First-principles data

Formula, Symmetry, Case, Method, Remark, Result, experiment
GaB, No. 160, -, HISS, -, calculated energy gap 0.00 eV, -
copper disulphide, No. 58, -, r2SCAN+D3(BJ), -, D(E) averaged from about 0.2 eV below to about 0.2 eV above EF 0.414 states/eV per atom, -
HfAg2, No. 191, constrained to the HfCu2 lattice, rSCAN, -, calculated energy gap 0.00 eV, -
HgSb2Se2Cl2, No. 12, -, r²SCAN, -, effective mass of electrons 0.21 m_0, -
TiNbMoCu, No. 216, -, PBEsol+SOC, -, D(E) averaged from about 0.2 eV below to about 0.2 eV above EF 1.005 states/eV per atom, -
Pt2SSe, P-4m2, -, WC, -, calculated energy gap 0.17 eV, -
1T-hafnium(IV) sulfide, -, -, r2SCAN+D3(BJ), -, lowest zone-center optical phonon frequency (negative if imaginary) 159.4 cm-1; average κL at 300 K 13.96 W/mK; lattice thermal conductivity perpendicular to the c axis at 300 K 19.61 W/mK; lattice thermal conductivity parallel to c (300 K) 2.656 W/mK; average κL at 300 K (isotopically pure) 14.06 W/mK, -
AuCu6Si, No. 187, -, GGA-PBEsol, -, ρ(300 K) 9.2 micro-ohm cm, -
Y3RuNi2, No. 123, -, r²SCAN, -, "e-ph resistivity at 300 K (I ∥ ab) 14.07 micro-ohm cm; ρc (phonon-limited, 300 K) 7.862 micro-ohm cm; electron-phonon coupling strength λ 0.180; conduction-electron mean free path at 300 K 13.00 nm", -
lithium indium ditelluride, No. 164, +0.75% strain applied along the [11-20] axis, HSE, -, volume per atom 27.0 Å³/atom, -
NaZnP, No. 187, -, MS1, -, volume per atom 20.6 Å³/atom, -
wurtzite zinc monosulfide, No. 186, -1% (10-10) biaxial strain, CHGNet 0.3.0+D3(BJ) (machine-learned potential), -, "E(ε) − E(0) 1.483 meV atom⁻¹; average in-plane normal stress (+ tensile, − compressive) -1.174 GPa", -
ZnInGaSe4, No. 82, -, PBEsol+D3, doubtful: it includes the strain energy of another functional's geometry, "energy of mixing ΔE_mix (reference states: ZnIn2Se4 and ZnGa2Se4, both in space group I-42m) -1.349 meV atom⁻¹", -
TaPt6Al, No. 123, -, r2SCAN+D3(BJ), -, enthalpy of formation -0.77 eV atom⁻¹, -
TaAg2Al3, No. 99, -, EAM (force field), doubtful: it relaxed to a cell whose proportions differ from the given one's by over 8%, lowest zone-center optical phonon frequency (negative if imaginary) 40.48 cm-1, -
Sc4YAlN6, Amm2, -, PET-OMat-S (machine-learned potential), without LO-TO splitting, ω_max(Γ) 641 cm-1, -
W6MoSn, No. 200, constrained to the Nb6MoSn lattice, GGA-PBEsol, -, ρ(300 K) 48.8 micro-ohm cm, -
YCuNiB2C, No. 119, -, GGA-PBEsol, -, "bulk resistivity × MFP, basal plane 9.303 10⁻¹⁶ Ω m²; product of resistivity and electron mean free path along the c direction 13.88 10⁻¹⁶ Ω m²; VRH Poisson's ratio 0.310; polycrystalline longitudinal elastic wave velocity vl 6.792 km/s; polycrystalline transverse sound velocity 3.562 km/s; Debye characteristic temperature from elastic data 535.3 K", -
zirconium orthogermanate, No. 65, -3% (001) biaxial strain, r²SCAN, -, low-frequency dielectric constant 23.1, -
B2PAs, No. 115, at 8 GPa, HLE17, -, calculated energy gap 1.86 eV, -
AlB2-type HfB2, P6/mmm, +2.25% biaxial strain in the (10-10) plane, r²SCAN, -, volume per atom 10.3 Å³/atom, unstrained HfB2 (P6/mmm): volume = 9.90 Å³/atom (diffraction)
Ta3Co2Cu, No. 164, -, PET-OMat-S (machine-learned potential), -, lowest zone-center optical phonon frequency (negative if imaginary) 64.02 cm-1, -
Hf2V2W3, No. 166, -, HSE, -, D(E) averaged from about 0.2 eV below to about 0.2 eV above EF 0.694 states/eV per atom, -
ScPt2Zn3, No. 191, -, r2SCAN+D3(BJ), -, volume per atom 15.8 Å³/atom, -
LuO2, No. 71, -, WC, -, volume per atom 12.6 Å³/atom, -
NbFeCoSi, No. 216, -, MACE-MPA-0 (machine-learned potential), without LO-TO splitting, ω_max(Γ) 303 cm-1, -
Sn2CdO2Cl2, No. 12, -, BEEF-vdW, -, enthalpy of formation -1.30 eV atom⁻¹, -
RuPt, No. 123, applied [100]–[001] shear of +1.8%, LDA, -, D(E) averaged from about 0.2 eV below to about 0.2 eV above EF 1.297 states/eV per atom; average vF 4.977 10⁵ m/s; E(ε) − E(0) 3.389 meV atom⁻¹; shear stress τ 4.250 GPa, -
V3Ru, No. 71, -, PET-MAD-S 1.6 (machine-learned potential), -, volume per atom 13.3 Å³/atom, -
ordered Si0.25Ge0.75O2, No. 81, -, MACE-MPA-0 (machine-learned potential), -, volume per atom 16.7 Å³/atom, -
HfW, No. 227, -, OFR2, -, volume per atom 17.8 Å³/atom, -
ZrPdGa, No. 8, -, r²SCAN, -, density 8.668 g/cc; mean nearest-neighbour (NN) spacing 2.719 Å; mean nearest-neighbour (NN) distance of zirconium for a coordination number of 12 2.998 Å, -